Calculated properties

When Al3 Cr2 Si1 [No. 227] is calculated with DFT (PBE), the lattice constant a is 11.11 Å. We ran DFT (PBE) on Hg4 Pb1 S5 [No. 44] ((100) in-plane biaxial strain of +2%) and found that its volume is 29.2 Å³/atom. When La1 Nb1 O6 Pb2 [No. 25] is calculated with DFT (PBEsol), the mean electron effective mass is 0.40 m_e. When Sb2 Te3 [No. 166] (external pressure of 6 GPa) is calculated with CHGNet 0.3.0+D3(BJ) (machine-learned potential) (remark: doubtful: it relaxed to a cell whose proportions differ from the given one's by over 8%; without LO-TO splitting), the highest zone-center phonon frequency is 141 cm-1. In experiments on Sb2 Te3 (rhombohedral, R-3m) at ambient pressure, the highest zone-centre phonon is 165 cm⁻¹ (Raman spectroscopy). When Cr1 Mo1 N5 Nb3 [No. 156] is calculated with DFT-LDA, the density of states within about 0.2 eV of the Fermi level is 0.446 states/eV per atom. When MgZn3S2Se2 [P3m1] is calculated with PBEsol+D3, the volume is 21.1 Å³/atom. We ran DFT (r2SCAN) on Mg5 Te6 Zn1 [No. 157] and found that its hole mass (harmonic mean over directions) is 0.459 m_e. We ran vdW-DF-cx on Pb3NbPO8 [R3m] and found that its mean electron effective mass is 0.65 m_e.